First-principles data

Q: What does HSE06 give for PbSrSe2 (110) (space group P4/mmm, No. 123) (18.4 Å thick film)?
A: The computed bandgap is 1.66 eV.

Task: estimate the MACE-MPA-0 (machine-learned potential) result for CoNbTi2Hf3Sb2 (space group Amm2, No. 38).
Answer: vt (polycrystal) 2.386 km s⁻¹ and elastic Debye temperature θD 297.4 K

Q: What does HSE06 give for V substituting for Sr in tetragonal SrHfO3 (space group I4/mcm) (1 in 8) (remark: doubtful: the cell's symmetry or starting geometry may have kept it from a lower structure)?
A: The computed E_gap (HOMO-LUMO) is 3.507 eV.

Task: estimate the MACE-MPA-0 (machine-learned potential) result for Al3Pt2Sr2 (001) (space group C2/m, No. 12) (12.9 Å thick film).
Answer: specific surface energy 0.92 J m-2

Task: estimate the r²SCAN result for Pt substituting for Si in akimotoite (MgSiO3) (space group R-3) (1 in 8).
Answer: computed largest energy gap near the Fermi level 3.835 eV and computed E_gap (HOMO-LUMO) 3.835 eV
Experiment gives undoped MgSiO3 (enstatite, Pbca) a band gap of 8.8 eV (300 K, normal-incidence specular reflectance).

Q: What does N12 give for Tl5LaTe4 (010) (space group C2/m, No. 12) (6.9 Å thick film)?
A: The IP is 3.95 eV.

Task: estimate the LDA result for S substituting for Sb (site 2 of 2) in Ga2PSb (space group P3m1) (1 in 8) (remark: doubtful).
Answer: substitution energy -0.64 eV

Q: What does r²SCAN give for Sn substituting for In (site 6 of 6) in IrIn6Se2S (space group P1) (16.7% Sn) (remark: doubtful: the average over energy may be far from the value at the Fermi level itself, and can even change the other way)?
A: The electronic density of states near the Fermi level (within about 0.4 eV) is 0.119 states/eV per atom.

Task: estimate the vdW-DF-cx result for La2SbO2 (space group I4/mmm, No. 139).
Answer: computed bandgap 0.00 eV
Experimentally, La2SbO2 (anti-ThCr2Si2 type tetragonal, I4/mmm) has a band gap of 0.17 eV (film, optical absorption).

Task: estimate the HISS result for CuAlNi6 (space group C2/m, No. 12).
Answer: magnetization M 0.47 μB per atom

Task: estimate the r²SCAN result for a slab cut parallel to the (11-20) plane of MoBaF6 (approximately 11 Å thick, indexed in the ordered unit cell, with Br on the outermost F sites).
Answer: magnetization M 0.25 μB per atom

Task: estimate the PBEsol result for CuCo3Mo4Nb4Ti4 (space group P-43m, No. 215).
Answer: density 8.405 g/cm³, mean distance to the closest neighbouring atom 2.658 Å, length of lattice vector a 6.167 Å, average nearest-neighbor distance around Co (CN = 8) 2.664 Å and average nearest-neighbor distance around Cu (CN = 8) 2.690 Å

Q: What does r²SCAN give for Al4CoFe3 (space group P4/mmm, No. 123)?
A: The electronic density of states near the Fermi level (within about 0.4 eV) is 0.770 states/eV per atom, the electron spin polarization in an energy window around EF is -71.52 % and the highest spin magnetic moment among all atomic sites is 1.028 μB.

Q: What does rVV10 give for Zr replacing Nb (Zr_{Nb}) (site 2 of 2) in Nb2TiPtS8 (space group P3m1, No. 156) (1/8 substitution)?
A: The electronic density of states near the Fermi level (within about 0.4 eV) is 0.396 states/eV per atom.

Q: What does LDA give for the (010) surface of GaAlAsSb (space group Cm) (10.6 Å film)?
A: The computed bandgap is 0.00 eV.

Task: estimate the HSE06 result for In replacing B (In_{B}) in CuBS2 (space group I-42d, No. 122) (1/8 substitution).
Answer: computed largest energy gap near the Fermi level 2.902 eV and computed E_gap (HOMO-LUMO) 2.902 eV
In experiments on undoped CuBS2 (I-42d), the band gap is 3.61 eV (powder, UV-Vis diffuse reflectance).

Task: estimate the r2SCAN+D3(BJ)-ATM result for an isolated sheet of ordered GaSe0.25S0.75 (space group C2/m, No. 12) (thickness of 2 layers).
Answer: cleavage energy Ecl 0.22 J m-2

Task: estimate the r²SCAN result for a neutral O vacancy (V_{O}) (next to 3 Ga and 1 Zn) in Ga5ZnO8 (space group I-4m2, No. 119) (28-atom simulation cell).
Answer: electronic density of states near the Fermi level (within about 0.4 eV) 0.099 states/eV per atom

Task: estimate the PET-MAD-S 1.6 (machine-learned potential) result for CuPd3 (0001) (space group P6_3/mmc, No. 194) (11.1 Å thick film).
Answer: specific surface energy 1.56 J m-2

Q: What does r²SCAN give for Pt3PdFe (space group Cm, No. 8)?
A: The ν (Hill average) is 0.358, the polycrystalline P-wave velocity is 4.404 km s⁻¹, the vt (polycrystal) is 2.070 km s⁻¹ and the elastic Debye temperature θD is 282.8 K.

Q: What does SOGGA give for C replacing O (C_{O}) (next to 1 Cu) in CuSr2O3 (space group Immm, No. 71) (1/15 substitution) (remark: doubtful: it includes the strain energy of another functional's geometry)?
A: The substitution energy is 7.88 eV.

Task: estimate the r2SCAN+rVV10 result for Ca replacing Y (Ca_{Y}) in YB4 (space group P4/mbm, No. 127) (1/8 substitution).
Answer: electronic density of states near the Fermi level (within about 0.4 eV) 0.116 states/eV per atom

Q: What does HSE06 give for Ti replacing Zr (Ti_{Zr}) in GaCu2Zr (space group P6_3/mmc, No. 194) (1/8 substitution)?
A: The electronic density of states near the Fermi level (within about 0.4 eV) is 0.319 states/eV per atom.

Task: estimate the rev-vdW-DF2 result for As3Se2 (space group C2/m).
Answer: length of lattice vector a 6.568 Å, lattice parameter b 3.766 Å, lattice constant c 9.440 Å, density 5.718 g/cm³, mean distance to the closest neighbouring atom 2.632 Å and average nearest-neighbor distance around Se (CN = 3) 2.705 Å

Q: What does PBEsol give for CsKNa2Mg4Bi4 (space group I4mm)?
A: The polycrystalline shear modulus in the Voigt-Reuss-Hill approximation is 9.28 GPa, the isotropic Young's modulus in the Voigt–Reuss–Hill (VRH) scheme is 23.53 GPa, the highest zone-center phonon frequency of the computed cell is 266.7 cm-1, the ΔE_mix vs. P4mm KNaMg2Bi2 and P4mm CsNaMg2Bi2 is 7.804 meV/atom, the ν (Hill average) is 0.267 and the polycrystalline P-wave velocity is 2.471 km s⁻¹.

Q: What does LDA give for the (010) surface of TiWNi2Si2 (space group P21/m) (9.0 Å film)?
A: The computed bandgap is 0.00 eV.

Task: estimate the PBEsol+DMFT result for CoS2Cl2 (001) (space group C2/m, No. 12) (7.0 Å thick film).
Answer: maximum dynamically screened moment of a d shell in the paramagnetic state 0.300 μB and highest instantaneous on-site magnetic moment of the d electrons 1.366 μB

Q: What does r2SCAN+D3(BJ)-ATM give for ZnCu2I4 (101) (space group I-42m, No. 121) (15.9 Å thick film)?
A: The specific surface energy is 0.21 J m-2.

Task: estimate the r²SCAN result for Ca replacing Fe (Ca_{Fe}) (site 1 of 2) in Fe3O4 (space group Amm2, No. 38) (1/18 substitution).
Answer: electron spin polarization in an energy window around EF 1.53 %, total spin magnetic moment of the cell 4.442 μB and highest spin magnetic moment among all atomic sites 3.909 μB

Task: estimate the N12 result for the (100) surface of Mg2LaPt2 (space group I4/mmm) (4.1 Å film).
Answer: vacuum work function 3.16 eV

Q: What does r²SCAN give for Al3Zr5 (space group I4/mcm, No. 140)?
A: The length of lattice vector a is 11.07 Å, the lattice constant c is 5.389 Å, the density is 5.406 g/cm³, the mean distance to the closest neighbouring atom is 2.846 Å and the minimum atomic pair distance r_min is 2.695 Å.
Experimentally, Al3Zr5 (I4/mcm) has a = 11.049, c = 5.396 Å (W5Si3 type). Experimentally, Al3Zr5 (phase not stated) has a density of 5.392 g/cm³ (X-ray density).

Q: What does PET-OMAD-S (machine-learned potential) give for Sn3Ir2 (space group C2/c, No. 15) (remark: without LO-TO splitting)?
A: The highest Γ-point phonon frequency is 233 cm-1.